First-principles data

Crystal & Space group & Case & Method & Remark & Result & observed \\
\hline
rhombohedral CaMgZnWO6 & R3, rhombohedral & - & r2SCAN & - & mean electronic relative permittivity 4.278; long-wavelength refractive index (mean over directions) 2.068; birefringence (extraordinary less ordinary index) 0.040 & - \\
Ba3OTe2 & P-3m1 & - & MS0 & - & formation energy -2.02 eV/atom & - \\
B4P3Sb & Amm2 & +1.5% uniaxial strain along [100] & r2SCAN & - & computed band gap 0.68 eV & - \\
trigonal CaMn2P2 & P-3m1, trigonal & uniaxially strained by +1.5% along [0001] & LDA & - & magnetic moment 0.82 μB/atom & - \\
trigonal BaInAlGe2 & P3m1, trigonal & - & HISS & - & computed band gap 0.00 eV & - \\
MoAlN2 & P3m1 & - & PBEsol & - & elastic Debye temperature 557.8 K & - \\
rhombohedral Ba3Lu4O9 & R32, rhombohedral & biaxially strained by +1% in the (0001) plane & M06-SX & - & computed band gap 4.68 eV & unstrained Ba3Lu4O9 (R3): band gap = 5.64 eV (powder, diffuse reflectance) \\
orthorhombic Ga2SeTe2 & Imm2, orthorhombic & biaxially strained by +2% in the (001) plane & LDA & - & computed smallest direct gap 0.856 eV & unstrained Ga2SeTe2 (defect zincblende, vacancies without long-range order, F-43m): band gap = 1.27 eV (optical transmission and reflectance) \\
rhombohedral Ti2PtNiGe2 & R3m, rhombohedral & uniaxially strained by -2% along [0001] & PBEsol+DMFT & - & largest lasting moment of a d shell in the paramagnet 0.064 μB; largest instantaneous moment of a d shell 1.602 μB & - \\
chalcopyrite copper indium diselenide & - & at 4 GPa & HSE06 & - & computed smallest direct gap 0.896 eV & CuInSe2 (chalcopyrite, I-42d) at ambient pressure: band gap = 1.0 eV (298 K) \\
Hf2CoZnGe2 & P3m1 & - & PBEsol & - & lowest optical phonon at the zone centre (negative if imaginary) 116.5 cm⁻¹; resistivity from phonons at 300 K (in the basal plane) 93.28 μΩ cm; resistivity from phonons at 300 K (along c) 145.9 μΩ cm; electron-phonon coupling constant λ 0.601; electrons' mean free path at 300 K 1.936 nm & - \\
InGaAs2 & Cm & - & MACE-MPA-0 (machine-learned potential) & without LO-TO splitting & highest zone-center phonon 235 cm-1 & - \\
Cs2AgTaSe4 & Fddd & +2% uniaxial strain along [010], other dimensions held & PBEsol & - & lowest optical phonon at the zone centre (negative if imaginary) 13.54 cm⁻¹; mean electronic relative permittivity 4.484; long-wavelength refractive index (mean over directions) 2.118 & - \\
monoclinic Nb2Ta & C2/m, monoclinic & uniaxially strained by +1.5% along [100] & r2SCAN & - & lattice constant a 4.734 Å; lattice constant b 4.631 Å; lattice constant c 5.480 Å; density 11.23 g/cm³; mean distance to the nearest neighbour 2.834 Å; shortest distance from Ta to its first shell of neighbours 2.851 Å & - \\
Fr2AsCl5 & I4mm & - & PET-MAD-S 1.6 (machine-learned potential) & - & formation energy -1.60 eV/atom & - \\
chalcostibite copper antimony disulfide & - & uniaxially strained by -1% along [001] & DD-RSH-CAM & - & computed smallest direct gap 1.697 eV & unstrained CuSbS2 (orthorhombic chalcostibite, Pnma): smallest direct gap = 1.41 eV (powder, UV-VIS-NIR diffuse reflectance) \\
tetragonal TiAgZnGa & P4mm, tetragonal & - & PBEsol & - & volume 15.3 Å³/atom & - \\
trigonal HfTi2SiC4 & P3m1, trigonal & biaxially strained by +1.6% in the (0001) plane & r2SCAN+D3(BJ)-ATM & without LO-TO splitting & highest zone-center phonon 824 cm-1 & - \\
SrMgSe2 & R-3m & - & PET-OMat-S (machine-learned potential) & - & shear modulus (Hill average) 26.71 GPa; Young's modulus (Hill average) 67.72 GPa; elastic constant C11 80.06 GPa; elastic constant C12 34.28 GPa; elastic constant C13 30.39 GPa; elastic constant C33 87.29 GPa & - \\
tetragonal MnGaGe & P4/nmm, tetragonal & biaxially strained by -2.4% in the (100) plane & PBEsol & - & volume 14.1 Å³/atom & - \\
AuCd-type MoPt & - & biaxially strained by -1.6% in the (010) plane & SevenNet-l3i5 (machine-learned potential) & - & lowest optical phonon at the zone centre (negative if imaginary) 54.12 cm⁻¹ & - \\
CaLa2Ir & R3m & at 6 GPa & PBEsol & - & lowest optical phonon at the zone centre (negative if imaginary) 72.77 cm⁻¹ & - \\
tetragonal CsKIn2Pb2 & P4mm, tetragonal & - & PBEsol & - & shear modulus (Hill average) 8.07 GPa; Young's modulus (Hill average) 20.66 GPa; elastic constant C11 36.32 GPa; elastic constant C12 17.36 GPa; elastic constant C13 8.63 GPa; elastic constant C33 15.81 GPa & - \\
Cs3Rb2AuSb2 & R-3m & - & evGW@r2SCAN & - & computed smallest direct gap 2.554 eV & - \\